When HfRh (Pm-3m) is measured, the formation enthalpy is -192 kJ/mol (give or take 0.023). Within r²SCAN+rVV10, CsCl-type HfRh is found to have a formation energy of -0.88 eV/atom.
Experimentally, CdSe (P63mc) has a = 4.299, c = 7.01 Å (wurtzite, 298 K). wurtzite cadmium selenide was studied in DFT (PBE), where its lattice constant a equals 4.383 Å and its lattice constant c equals 7.154 Å.